First-principles data

At the PET-OMAD-S+D3(BJ) (machine-learned potential) level, tetragonal cadmium diphosphide shows a volume per atom of 22 Å³ per atom. Measurements on CdP2 (P43212) find a volume of 23.04 Å³/atom (diffraction). At the HSE level, SnAlSe (space group P4/nmm) shows a volume per atom of 24 Å³ per atom. According to OFR2, CaGa3Al (space group I4mm) has a volume per atom of 20 Å³ per atom. According to LDA, GeAs4STe6 (space group P-3m1) has a volume per atom of 25 Å³ per atom. According to LDA, Nb2PdSi2 (space group Immm) has a volume per atom of 15 Å³ per atom. According to r²SCAN, zinc hafnium nitride (ZnHfN2) (space group P3m1) (+4.5% uniaxial strain along [0001]) has a volume per atom of 12 Å³ per atom. According to GGA-PBEsol, Ag2S3Mo3O16 (space group C2) has a volume per atom of 14 Å³ per atom. At the PET-OMat-S (machine-learned potential) level, calcium lanthanum sulfide (CaLaS2) (space group R-3m) shows a volume per atom of 24 Å³ per atom. According to MACE-MPA-0 (machine-learned potential), magnesium beryllium zinc selenide (MgBeZnSe3) (space group P3m1) has a volume per atom of 23 Å³ per atom. At the HSE level, calcium carbonate (CaCO3) (space group Imm2) shows a volume per atom of 12 Å³ per atom. Experimentally, CaCO3 (R-3c) has a volume of 12.14 Å³/atom (diffraction). At the r²SCAN level, barium gold arsenide (BaAuAs2) (space group Cmcm) shows a volume per atom of 25 Å³ per atom. According to r²SCAN+D3(BJ), O1-nickel(IV) oxide (+0.75% uniaxial strain along [1-100]) has a volume per atom of 10 Å³ per atom. According to optB88-vdW, cobalt monosilicide (CoSi) (space group Pnma) (-2.4% biaxial strain in the (001) plane) has a volume per atom of 11 Å³ per atom. At the r²SCAN+SOC level, intermetallic TaNbAl (space group I4mm) shows a volume per atom of 17 Å³ per atom. According to r²SCAN+SOC, intermetallic Hf5Cd (space group P4/mmm) has a volume per atom of 22 Å³ per atom. According to r²SCAN, InGa5P5Sb (space group P3m1) (+2.4% biaxial strain in the (0001) plane) has a volume per atom of 23 Å³ per atom. At the vdW-DF-cx level, intermetallic Rh3Zn (space group Pmmm) shows a volume per atom of 14 Å³ per atom. At the LDA level, AsSeCl (space group C2/m) (at 1 GPa) shows a volume per atom of 22 Å³ per atom. According to PET-OMat-S (machine-learned potential), intermetallic Ti2WIn (space group P4/mmm) has a volume per atom of 18 Å³ per atom. According to MS-B86bl, intermetallic YTiNbIr2 (space group I-4m2) has a volume per atom of 20 Å³ per atom. At the r²SCAN level, strontium zirconium bismuth oxide (SrZrBi2O8) (space group C2/m) shows a volume per atom of 14 Å³ per atom. According to GGA-PBEsol, ordered ZnS0.6Se0.2Te0.2 (space group R3m) (-1.5% biaxial strain in the (10-10) plane) has a volume per atom of 21 Å³ per atom. At the GGA-PBEsol level, silver strontium tin chloride (Ag2SrSnCl6) (space group R3) shows a volume per atom of 27 Å³ per atom. At the GGA-PBEsol level, ordered W0.8Mo0.2 (space group Fmmm) (+2.4% uniaxial strain along [010]) shows a volume per atom of 16 Å³ per atom. According to SG4, intermetallic TiRu (space group Cmmm) has a volume per atom of 14 Å³ per atom. In experiments on TiRu (Pm-3m), the volume is 14.42 Å³/atom (diffraction). At the r²SCAN level, VMnIrNi (space group Pmmm) (+2% uniaxial strain along [100]) (remark: doubtful) shows a volume per atom of 13 Å³ per atom. At the HISS level, tricopper nitride (Cu3N) (space group Pm-3m) shows a volume per atom of 14 Å³ per atom. In experiments on Cu3N (Pm-3m), the volume is 13.87 Å³/atom (diffraction). According to HSE12+SOC, intermetallic Mg4ZnGa (space group P4/mmm) has a volume per atom of 20 Å³ per atom. At the MS0 level, CaHfSb2 (space group R3m) shows a volume per atom of 28 Å³ per atom. According to TPSS, Zr4CN (space group Cmmm) (-1% biaxial strain in the (010) plane) has a volume per atom of 16 Å³ per atom. According to MS-B86bl, intermetallic NdPt2 (space group Fd-3m) has a volume per atom of 19 Å³ per atom. Measurements on it find a volume of 18.98 Å³/atom (diffraction). According to r²SCAN, Na2CdGeSe4 (space group I-4) has a volume per atom of 29 Å³ per atom.